Within PBE+D3(BJ), HfZrSnS6 (P3m1) is found to have a V/N of 21.9 A^3/atom.
Within DFT-PBEsol, Nb2AsP (Imm2, no. 44) ((001)-plane biaxial strain: -2.25%) is found to have an electronic density of states near the Fermi level (within about 0.2 eV) of 0.195 states/eV per atom, an E_strain of 19.03 meV atom⁻¹ and a ⟨σ∥⟩ (tension positive) of -8.171 GPa.
HgSbO2 (R-3m, no. 166) was studied in DFT-PBEsol (remark: doubtful: it relaxed to a cell whose proportions differ from the given one's by over 8%), where its V/N equals 19.3 A^3/atom.
Cr2Pb4O7 (Cmce, no. 64) was studied in PBE+U, where its a-axis lattice constant equals 14.21 Å, its lattice constant b equals 5.500 Å and its cell parameter along the c axis equals 10.75 Å.
Within DFT-r2SCAN, Co2CdGeO5 (P4/nmm, no. 129) is found to have a total magnetic moment per atom of 0.00 μ_B/atom.
A sheet of BN (+0.75% biaxial strain in its plane) was studied in DFT-PBEsol, where its E_vac − E_CBM equals 1.34 eV.
Ge3Si7 (I-4m2, no. 119) was studied in PET-OMat-S (machine-learned potential), where its lowest optical phonon frequency at Γ (imaginary shown as negative) equals 76.97 cm^-1.
HfN (Fm-3m, no. 225) (in the unit cell of TiN) was studied in MACE-MPA-0 (machine-learned potential), where its polycrystalline longitudinal sound velocity equals 7.237 km/s, its transverse sound velocity vt of the polycrystalline aggregate equals 3.680 km/s and its ΘD (elastic) equals 579.2 K. When unstrained HfN (NaCl type, Fm-3m) is measured, the Debye temperature is 291 K (298 K, diffraction, X-ray Debye-Waller factors).
Within rev-vdW-DF2, Zn3GeO4 (R3m, no. 160) is found to have a density of 5.545 g/cm3, a mean nearest-neighbour (NN) spacing of 1.989 Å, an a-axis lattice constant of 3.331 Å, a cell parameter along the c axis of 31.12 Å and a mean Zn-site bond distance (CN = 4) of 2.055 Å.
Within DFT-r2SCAN, Al2YLaO6 (R32, no. 155) ((10-10)-plane biaxial strain: +1.5%) (remark: doubtful: the cells may differ in a second way, such as a distortion that only some of them made, so their differences needn't come from the stated change) is found to have an E_strain of 4.806 meV atom⁻¹ and a ⟨σ∥⟩ (tension positive) of 5.652 GPa.
Within PBE+D3, Ga2MgN2 (R-3m, no. 166) is found to have an electron band mass of 0.16 m₀.
Within HSE06@PBE, Cs2S3 (Cmc21) (on the lattice of Cs2Se3) is found to have a calculated Eg of 2.42 eV.
NbGaC2 (P6_3mc, no. 186) was studied in DFT-PBE, where its calculated direct band gap equals 0.641 eV.
Within PW91, fcc Co is found to have an electronic density of states near the Fermi level (within about 0.2 eV) of 1.190 states/eV per atom, a Fermi velocity averaged over the Fermi surface of 3.693 10⁵ m/s, a spin polarization near the Fermi level of -73.74 % and a maximum atom-resolved spin moment of 1.717 Bohr magnetons. When Co (cubic close-packed (fcc), nanocrystalline, Fm-3m) is measured, the ordered moment is 1.8 μB (film, 21.6 nm, for Co, 300 K, SQUID magnetometry).
GaAl2P2As (Imm2, no. 44) was studied in DFT-PBEsol, where its density equals 3.410 g/cm3, its mean nearest-neighbour (NN) spacing equals 2.377 Å, its a-axis lattice constant equals 3.912 Å, its lattice constant b equals 11.73 Å, its cell parameter along the c axis equals 5.529 Å and its mean Al-site bond distance (CN = 4) equals 2.394 Å.
Nb2W2CN (P4mm) was studied in DFT-PBEsol, where its electronic density of states near the Fermi level (within about 0.2 eV) equals 0.357 states/eV per atom, its Drude plasma energy ħω_p averaged over directions equals 4.972 eV, its unscreened plasma energy in the basal plane equals 5.495 eV, its c-axis unscreened plasma energy equals 3.711 eV, its mean ρ0 × λ over crystal directions equals 12.51 10⁻¹⁶ Ω m² and its basal-plane ρλ equals 10.46 10⁻¹⁶ Ω m².
Within PET-OMat-S (machine-learned potential), periclase (MgO) is found to have a polycrystalline longitudinal sound velocity of 9.419 km/s, a transverse sound velocity vt of the polycrystalline aggregate of 5.794 km/s and a ΘD (elastic) of 894.4 K. Experiment gives it a longitudinal speed of sound of 9.68 km/s (periclase, 298 K, isotropic average from elastic moduli), a transverse speed of sound of 6.05 km/s (periclase, 298 K, isotropic aggregate (VRH)) and a Debye temperature of 950 K (calorimetric, from low-temperature heat capacity).
Within PBEsol+D3(BJ), LiKH2O2 (C2, no. 5) (remark: doubtful: it relaxed to a cell whose proportions differ from the given one's by over 8%) is found to have a direction-averaged hole mass mh (harmonic mean) of 2.485 m₀.
Within rev-vdW-DF2, Mo3TiS4Se4 (Pmm2, no. 25) ((010)-plane biaxial strain: +1%) (remark: doubtful: the average over energy may be far from the value at the Fermi level itself, and can even change the other way) is found to have an electronic density of states near the Fermi level (within about 0.4 eV) of 0.352 states/eV per atom.
NbGaCs4Br12 (R-3m, no. 166) was studied in DFT-PBE, where its direction-averaged hole mass mh (harmonic mean) equals 2.425 m₀.
Au2PbCO (Amm2) was studied in DFT-PBEsol, where its formation enthalpy equals 0.44 eV/atom.
LaMn2Ag3 (P6/mmm) (on the lattice of LaMn2Ni3) was studied in DFT-PBEsol, where its mean nearest-neighbour (NN) spacing equals 2.530 Å and its mean Ag-site bond distance (CN = 8) equals 2.498 Å.
Within rSCAN, TaPb2LaO6 (Fm-3m, no. 225) is found to have an electron band mass of 0.31 m₀.
NiKSi2O6 (C2/c, no. 15) was studied in PBE+U, where its formation enthalpy equals -2.46 eV/atom.